Simulation summary

## BaTa₂O₃(AsO₄)₂ (No. 155), metal: Al, role: anode
r2SCAN results
average voltage vs. Al down to 0.05 V: 0.65 V
Al storage capacity down to 0.05 V: 1429 mAh/g
volume expansion on discharge to 0.05 V vs. Al metal: 73 %

## CaZn₂N₂ (No. 164)
r2SCAN results
⟨γ⟩_Wulff: 0.97 J m-2
fraction of the Wulff shape covered by the predominant {hkl} family: 65 %
flatness of the minimum-surface-energy crystal shape: 1.06
Wulff shape elongation: 1
ECS sphericity: 0.90
E_form (5 nm NP): -0.446 eV/atom

## TaSe₂Cl₂ (No. 2)
r2SCAN+rVV10 results
cell volume per atom: 23.6 Å^3/atom

## Zn(OH)2 (P-3m1)
a hybrid's calculation of manganese's light (HSE06 ΔSCF on r2SCAN+U's structure, scaled to measurement) results
Mn²⁺ emission energy: 1.57 eV

## Si(111) surface strained by +2% with CH₃ groups, F atoms and H atoms each occupying one third of the sites
HSE06 results
ionisation potential: 5.07 eV
surface electron affinity: 4.08 eV

## K₂H₂TeO₅ (No. 2)
r2SCAN results
D_calc: 3.16 g/cc
formation energy with respect to competing phases: 1 meV atom⁻¹
cohesive energy per atom: 3.70 eV/atom

## NiAsP (110) surface (No. 31)
RPBE results
carbon adsorption energy calculated with the RPBE functional: 3.44 eV
E_ads of CH₃ (RPBE): 0.33 eV
RPBE adsorption energy difference ΔE_C − ΔE_CH₃: 3.11 eV

## delafossite AgScO₂
HSE06 results
computed Eg: 3.51 eV
experiment: optical gap = 3.8 eV (powder, diffuse reflectance)

## Ca₃La₈N₉H₂ (010) surface (No. 12)
r2SCAN+rVV10 results
work function: 2.20 eV

## ThRuZn (210) surface (No. 62)
PET-MAD, on structures that it relaxed and DFT didn't results
remark: on (210), nearest to Ru and Th
MLIP energy of adjacent coadsorbed CH₄ fragments (MLIP-relaxed structures): -0.04 eV

## Tl₃AgO₂F₄ (001) surface (No. 11)
r2SCAN+rVV10 results
γ_surf: 0.37 J m-2

## S-bridged dimer configuration H₃C–Si(O)(O)–S–Si(O)–OH with +0.5% applied strain
PBE results
ΔE(strain + steric): 1.82 eV per dimer
ionization energy (IE): 4.84 eV

## PON (No. 24)
r2SCAN results
E_f: -1.28 eV/atom
experiment: PON (alloy, I-42d): formation enthalpy = -371.7 kJ/mol (298 K, high-temperature solution calorimetry in sodium molybdate melt)

## HfO2: monoclinic HfO2 with 1 Si added, and 1 Hf and 2 O removed, in charge state +2, structure e65bf1
PBEsol results
E_rel (start = 0): -0.74 eV

## NaPbI₃ (112̄0) surface (No. 156)
band alignment in G0W0 (on r2SCAN's bands) results
IP (G0W0, most stable surface): 7.22 eV
electron affinity from one-shot GW: 4.18 eV

## C15 Laves phase BaPd2 (Fd-3m), (111) surface, another cut
PBE results
γ_surf: 0.74 J m-2